DFT results

With r2SCAN, we obtain for Cu at the Mg position (8-fold site) in ordered LiMg0.75Cd0.25 in R-3m (1/12 substitution) a density of states N(E) averaged over approximately EF ± 0.4 eV of 0.348 states/eV per atom.
With LDA, we obtain for Al at the Si position in ordered Ge0.5Si0.5O2 in C2 (1/6 substitution) a total magnetic moment per cell of 1.001 Bohr magnetons and a maximum site-projected spin moment of 0.126 Bohr magnetons.
Calculations on Se at the Sb position (next to 1 Al and 3 Ga) in GaAl2Sb2As in P3m1 (1/8 substitution) with RPBE+D3 (remark: doubtful) yield a total magnetic moment per cell of 0.000 Bohr magnetons and a maximum site-projected spin moment of 0.000 Bohr magnetons.
With r2SCAN, we obtain for In4AsP2Sb in I-42m (remark: doubtful: it includes the strain energy of another functional's geometry) a formation energy from the elements of -0.32 eV per atom.
With PBEsol, we obtain for As substituting for Ge in TaGe2 in P3212 (1 in 18) a substitution energy of 0.13 eV.
Calculations on L11 PtCu in R-3m with PBE yield a density of states N(E) averaged over approximately EF ± 0.4 eV of 0.534 states/eV per atom.
With BLYP, we obtain for the (001) surface of Ag in Fm-3m (12.4 Å film) a calculated bandgap of 0.00 eV. Measurements on bulk Ag (Fm-3m) find a band gap of 0 eV (a metal, no gap).
With PBE, we obtain for a neutral Si-site vacancy (next to 1 Ge and 3 Sn) in ordered Si0.5Ge0.375Sn0.125 in P3m1 (32-atom supercell) a density of states N(E) averaged over approximately EF ± 0.4 eV of 0.172 states/eV per atom.
With PBEsol, we obtain for B2 IrAl in Pm-3m a cell parameter a of 2.993 Å. Experiment gives it a = 2.985 Å (B2).
With PBEsol, we obtain for an atomically thin sheet of Bi2Te2S an ionization energy of 5.76 eV.
With PBE, we obtain for Mg3Zn2O5 in Immm a cell parameter a of 3.036 Å, a b lattice parameter of 4.281 Å, a cell parameter along the c axis of 15.14 Å, a density of 4.787 g/cm^3, a mean NN distance of 2.126 Å and a shortest interatomic contact of 2.117 Å.
Calculations on a (110)-oriented surface of rutile SnO2 in P42/mnm (16.8 Å thick) with HSE06@PBE yield a calculated Eg (direct) of 2.299 eV. In the lab, SnO2 (P42/mnm) shows a band gap of 3.5 eV (n-type electrode).
Calculations on a (001)-oriented surface of ordered Zr0.2Ti0.8N in Immm (22.7 Å thick) with r2SCAN yield a work function of 2.86 eV.
With LDA, we obtain for a (0001)-oriented surface of corundum-type Ga2O3 (6.8 Å thick) an electron affinity of 4.64 eV. Experimentally, Ga2O3 (C2/m) has an electron affinity of 4 eV (approximate).
Calculations on a (110)-oriented surface of RhAl3 in P4/mmm (10.1 Å thick) with PBEsol yield a density of states N(E) averaged over approximately EF ± 0.2 eV of 0.583 states/eV per atom.
Calculations on a neutral Rb self-interstitial in RbBiTe2 in P63/mmc (32-atom supercell) with r2SCAN+D4 yield a calculated widest band gap in the vicinity of the Fermi level of 1.354 eV and a calculated HOMO-LUMO gap of 0.000 eV.
Calculations on the (10-10) surface of Mg2SnZn3S3Se3 in P31m (12.1 Å film) with r2SCAN+D3(BJ)-ATM yield an electron affinity of 3.32 eV.
With MACE-MPA-0+D3(BJ) (machine-learned potential), we obtain for PtSiSe2TeS in Cm a cell volume per atom of 21.5 Å3/atom.
With PBEsol, we obtain for AlIn2As3 in Cmc21 a density of 5.076 g/cm^3, a mean NN distance of 2.514 Å, a cell parameter a of 12.58 Å, a b lattice parameter of 7.266 Å, a cell parameter along the c axis of 6.892 Å and an average bond length from In to its 4 closest atoms of 2.635 Å.
Calculations on Nb2MoSi6 in C222 with WC yield a density of states N(E) averaged over approximately EF ± 0.4 eV of 0.319 states/eV per atom.
With PBE, we obtain for ordered Ge0.8Si0.2 in C2/m a cell parameter a of 6.987 Å, a b lattice parameter of 4.036 Å and a cell parameter along the c axis of 16.58 Å.
With WC, we obtain for a (110)-oriented surface of fcc Al (5.7 Å thick) a work function of 4.20 eV. Measurements on the (110) surface of Al (Fm-3m) find a work function of 4.3 eV (fcc, (110) face, ultraviolet photoemission).
With PET-OMAD-S (machine-learned potential), we obtain for a neutral Si-site vacancy in ordered NiGe0.5Si0.5 in Pmm2 (32-atom supercell, elemental reference states) a defect formation enthalpy ΔHf of 2.16 eV.
With PBEsol, we obtain for Li2H2SO5 in P21 a cell volume per atom of 10.2 Å3/atom. Measurements on it find a volume of 10.33 Å³/atom (diffraction).
Calculations on ordered Sn0.875Ge0.125 in P-43m with r2SCAN+rVV10 yield a density of states N(E) averaged over approximately EF ± 0.4 eV of 0.067 states/eV per atom.
Calculations on an atomically thin sheet of BiSb3Se2Te4 with revPBE yield an electron affinity of 4.37 eV.
Calculations on GaAl3As3Sb in Cm with PET-OMAD-S (machine-learned potential) yield a bulk modulus of 62 GPa.
Calculations on Ge2SiN4 in Cc with PBEsol yield a calculated widest band gap in the vicinity of the Fermi level of 2.564 eV and a calculated HOMO-LUMO gap of 2.564 eV.
With PBE, we obtain for a (110)-oriented surface of Ba2AgSb in Fm-3m (5.9 Å thick) an electron affinity of 2.60 eV.
With PBEsol, we obtain for a neutral Sc antisite on the Al site in ScAl2N3 in Immm (30-atom supercell, elemental reference states) a defect formation enthalpy ΔHf of -1.13 eV.
Calculations on a neutral Sn antisite on the Si site (site 1 of 2) in SnSi2Ge3 in P3m1 (24-atom supercell) with PBEsol yield a density of states N(E) averaged over approximately EF ± 0.4 eV of 0.087 states/eV per atom.
Calculations on Pt3SiGe in Cmcm with PET-OMat-S (machine-learned potential) yield a formation energy from the elements of -0.56 eV per atom.